{"formula": "ordered ZrRhAs0.5P0.5", "sg": "P-4m2, No. 115", "xc": "SevenNet-0 (machine-learned potential)", "G_Hill [GPa]": 11.40, "isotropic Young's modulus in the Voigt–Reuss–Hill (VRH) scheme [GPa]": 33.33, "elastic stiffness c11 [GPa]": 164.0, "elastic stiffness c12 [GPa]": 134.2, "elastic stiffness c13 [GPa]": 135.1, "elastic stiffness c33 [GPa]": 168.9}
{"formula": "beta-dimagnesium silicide", "case": "6 GPa", "observed": "Mg2Si (Fm-3m) at ambient pressure: volume 21.22 Å³/atom (diffraction)", "xc": "HSE06", "average volume per atom [Å³ per atom]": 19.4}
{"formula": "ditantalum pentoxide (Ta2O5)", "sg": "Pmmn, No. 59", "case": "uniaxial strain ε = -3% along [010]", "observed": "unstrained Ta2O5 (Amm2): band gap 4.0 eV (powder, diffuse reflectance)", "xc": "HSE06", "theoretical minimum direct band gap [eV]": 4.668}
{"formula": "W3Mn3Si2", "sg": "R32, No. 155", "xc": "PBEsol+SOC", "density of states within about 0.4 eV of the Fermi energy [states/eV per atom]": 0.847, "mixing enthalpy with respect to Pm-3n Mn3Si and Pm-3n W3Si [meV/atom]": 6.662}